{"compound": "As₃GaIn₂", "space_group": "No. 156", "system": "(0001)-plane biaxial strain: +4.5%", "method": "DFT (PBEsol)", "a [Å]": 4.394, "c [Å]": 10.07, "mass per unit volume [g/cm3]": 5.167, "mean nearest-neighbour distance [Å]": 2.576, "smallest first-neighbour distance of indium [Å]": 2.635, "largest In–ligand distance in the first coordination shell [Å]": 2.671}
{"compound": "GeS₂", "system": "two-dimensional crystal", "method": "SCAN", "remark": "doubtful: the result may have an error that comes from the set-up or the analysis; without LO-TO splitting", "highest optical phonon frequency at Γ [cm^-1]": 465}
{"compound": "PtSi", "space_group": "No. 59", "method": "MACE-MPA-0 (machine-learned potential)", "energy relative to the P213 phase [meV/atom]": -145.8}
{"compound": "Co₃MoNbRu₃", "space_group": "No. 6", "method": "DFT (LDA)", "remark": "doubtful: it includes the strain energy of another functional's geometry", "formation energy per atom [eV per atom]": -0.10}
{"compound": "BiNbO4", "space_group": "Cmmm", "method": "vdW-DF-cx", "electron effective mass m* [m0]": 0.54}
{"compound": "Co₂Fe₃Pd", "space_group": "No. 123", "method": "DFT (r2SCAN)", "magnetic moment per atom [μB/atom]": 2.18}
{"compound": "cubic O₃SrZr", "system": "at 5 GPa", "experiment": "O3SrZr (Pnma) at ambient pressure: volume = 13.79 Å³/atom (diffraction)", "method": "DFT (PBE)", "volume per atom [Å³ per atom]": 14.0}
{"compound": "ordered Cd₀.₂₅Hg₀.₂₅Zn₀.₅S", "space_group": "No. 156", "system": "under biaxial strain of +2.4% in the (0001) plane, other dimensions fixed", "method": "PBEsol0", "calculated bandgap energy [eV]": 2.09}